Formula  Space group  Case  Method  Remark  Result  experiment
TiTa₃B₄  Pmm2  -2.4% uniaxial strain along [001]  PET-OMat-S (machine-learned potential)  -  volume 11.0 Å³/atom  -
In₄P₂BiSb  Pmm2  -1% uniaxial strain along [100]  DFT (PBEsol)  doubtful: the k-mesh, or the interpolation on it, may be too coarse  volume 30.1 Å³/atom  -
Sc3CoAg2  P4/mmm  -  WC  -  magnetic moment 0.07 μB/atom  -
Y₂PtZn  P4/mmm  -  HISS  -  volume 21.9 Å³/atom  -
Na₂PbSnO₄  P6̄m2  -  MACE-MPA-0 (machine-learned potential)  -  volume 16.2 Å³/atom  -
mercury(I) iodide (HgI)  I4/mmm  -  MACE-MPA-0+D3(BJ) (machine-learned potential)  -  volume 36.3 Å³/atom  volume = 35.39 Å³/atom (diffraction)
NaAu₃ZrSe₂S₂  Cmm2  on the lattice of NaAg3ZrSe2S2  r2SCAN meta-GGA  -  onset of strong absorption (10 per μm) 2.054 eV; reflectance at 589 nm 28.80 %; refractive index at 589 nm 3.219; extinction coefficient at 589 nm 0.533; refractive index at 193 nm 2.059; extinction coefficient at 193 nm 1.243  -
shandite-type Ni₃In₂Se₂  -  -0.5% uniaxial strain along [1-100]  PET-OMAD-S (machine-learned potential)  -  volume 16.6 Å³/atom  -